Computed values

- rhombohedral KNbO3, uniaxial strain ∥ [1-100]: -1.5%: PET-OMat-S (machine-learned potential) strain-induced change in total energy 0.526 meV per atom, longitudinal stress in uniaxial tension (+) or compression (−) -1.826 GPa
- LiAl3 in Cmmm, with the lattice vectors of ZnAl3: LDA computed energy band gap 0.00 eV
- MgYAlGe2 in P3m1: HSE06 formation energy from the elements -0.57 eV/atom
- Y2CoAl3 in Cm: PET-OMat-S (machine-learned potential) volume 19.9 Å³ per atom
- full-Heusler Ba2AuSb, under biaxial strain of +3% in the (001) plane: r²SCAN computed energy band gap 0.80 eV
- CaZnOS in P6_3mc, [11-20] axis strained by +1.5%, remaining dimensions unchanged: r²SCAN computed E_g (direct) 3.296 eV; vs experiment: unstrained CaZnOS (P63mc): band gap 3.7 eV (experimental value quoted from Sambrook et al. 2007)
- Sc4S3O3 in C2: PBEsol mass per unit volume 3.212 g/cm³, mean nearest-neighbour distance 2.198 Å, lattice parameter along the a axis 5.527 Å, unit cell dimension b 11.26 Å, c-axis length 5.528 Å, β (conventional cell) 103.1 deg
- PbSi7C8 in P-4m2: GFN1-xTB (tight binding) computed E_g (direct) 1.875 eV
- SrAl4S7 in C2/c, [010] axis strained by +2%, remaining dimensions unchanged: PBEsol computed energy band gap 2.62 eV
- K2MgBr2I2 in I4/mmm: PBEsol volume 34.7 Å³ per atom
- Na2AuCuSe2 in C2/m: r²SCAN+D3(BJ)-ATM formation energy from the elements -0.66 eV/atom
- Y3Au3Ag3Al2Ga in Imm2, uniaxial strain ∥ [001]: +2.4%: r²SCAN electronic density of states near the Fermi level (within about 0.4 eV) 0.351 states/eV per atom, strain-induced change in total energy 1.643 meV per atom, longitudinal stress in uniaxial tension (+) or compression (−) 1.001 GPa
- Al5BN6 in P31m, uniaxial strain ∥ [0001]: +3%: PET-OMat-S+D3(BJ) (machine-learned potential) strain-induced change in total energy 9.993 meV per atom, longitudinal stress in uniaxial tension (+) or compression (−) 11.28 GPa
- ordered GaP0.5Sb0.5 in R3m: HISS+SOC computed E_g (direct) 0.368 eV
- wolframite-type NiMoO4 in P2/c, under biaxial strain of +2% in the (010) plane: PBEsol (remark: not the ground state) volume 10.4 Å³ per atom
- YMgAl in Imma, with the lattice vectors of CaMgAl: HISS computed energy band gap 0.00 eV